First-principles data

Calculations on Ge3VO8 in Cmmm (double counting: following, kelvin: 600) with PBEsol+DMFT at 600 K, paramagnetic yield a DMFT band gap in the paramagnetic phase of 0.6 eV, a maximum single-axis long-lived local moment of the paramagnetic phase from DMFT of 1.0 μB and a largest single-axis instantaneous local moment from dynamical mean-field theory of 1.54 μB.
With r2SCAN meta-GGA, we obtain for tetragonal Si(O₂)₂ in I4₁/amd a mass per unit volume of 2.22 g cm⁻³, an energy relative to competing phases of 723 meV/atom and a cohesive energy of 4.31 eV per atom.
Calculations on RbCd4As3 in R-3m with DFT (PBE) yield a cell volume per atom of 28 A^3/atom. Measurements on it find a volume of 26.70 Å³/atom (200 K, diffraction).
With r²SCAN+U, we obtain for monoclinic Ni₂Ga₂O₅ in C2/m a cell volume per atom of 10 A^3/atom.
With r²SCAN+rVV10, we obtain for tetragonal ArThSn₂O₄ in P4/mmm a ΔE_f of -2.2 eV per atom.
Calculations on tetragonal Ir₂FeGa in P4/mmm with r2SCAN meta-GGA yield a mass per unit volume of 15.48 g cm⁻³, an energy relative to competing phases of 22 meV/atom, a cohesive energy of 5.77 eV per atom and a total DOS at the Fermi energy of 0.27 per eV per atom.
Calculations on rhombohedral Ca₃WO₆ in R3̄ with HSE06 hybrid DFT yield a calculated energy band gap of 4.9 eV. When Ca3WO6 (P21/c) is measured, the band gap is 3.6 eV (powder, diffuse reflectance).
Calculations on AlB2-type VB₂ with r2SCAN meta-GGA yield a magnetic moment per atom of 0.0 Bohr magnetons per atom.
Calculations on KScTe2 in P63/mmc with r²SCAN+rVV10 yield a mass per unit volume of 4.40 g cm⁻³, an energy relative to competing phases of 6 meV/atom and a cohesive energy of 4.01 eV per atom.
Calculations on monoclinic EuB₂O₃F₂ in P2₁/c with r²SCAN+U, with Eu²⁺ and U = 5 eV yield an energy position of the first unoccupied 4f state from r²SCAN+U of 13.7 eV and an energy position of the topmost occupied 4f state from r²SCAN+U of 2.8 eV.
With HSE06 hybrid DFT, we obtain for monoclinic Cs₂CoCrS₄ in C2/m a Heyd–Scuseria–Ernzerhof (HSE06) energy gap E_g of 1.60 eV.
Calculations on hexagonal Y₄Ni₂Ge₃Si₃ in P6/mmm with r2SCAN meta-GGA yield a ΔE_f of -0.9 eV per atom.
With r²SCAN+rVV10, we obtain for orthorhombic AgHgSI in P2₁2₁2₁ a mass per unit volume of 6.73 g cm⁻³, an energy relative to competing phases of -7 meV/atom and a cohesive energy of 2.37 eV per atom. Experiment gives AgHgSI (high-temperature orthorhombic) a density of 6.67 g/cm³ (directly measured density).
With PBE0, we obtain for SmB3O6 in C2/c a ΔE_f of -2.9 eV per atom.
Calculations on monoclinic KMnF₄ in P2₁/c with r²SCAN+U yield a calculated E_g^dir of 2.09 eV.
With HSE06 hybrid DFT, we obtain for monoclinic KPrPdO₃ in C2/m (remark: 4f levels left out) a calculated E_g^dir of 2.64 eV.
With r²SCAN+D4, we obtain for orthorhombic CuCl₂ in Pnnm a calculated E_g^dir of 1.15 eV.
With DFT (PBE), we obtain for LiRuAl2 in Fm-3m a cell volume per atom of 14 A^3/atom.
Calculations on RhBe5 in F-43m with r2SCAN meta-GGA yield a magnetic moment per atom of 0.0 Bohr magnetons per atom.
Calculations on MoCl3 in Pm-3m with r²SCAN+rVV10 yield a maximum local magnetic moment of 1.91 μB, a net magnetization of 0.00 T and an energy of the lowest non-ferromagnetic order relative to the ferromagnetic state of -241 meV per magnetic atom.
Calculations on chalcopyrite-type BeSiP₂ with r²SCANh yield a magnetic moment per atom of 0.0 Bohr magnetons per atom.
With r2SCAN meta-GGA, we obtain for cubic Li₆MgSn in Fm3̄m a cell volume per atom of 19 A^3/atom.
Calculations on trigonal MgSn₂F₆ in P3m1 with r²SCAN+rVV10 yield a cell volume per atom of 15 A^3/atom.
Calculations on triclinic KRhSnBr₆ in P1 with vdW-DF-cx yield a magnetic moment per atom of 0.0 Bohr magnetons per atom.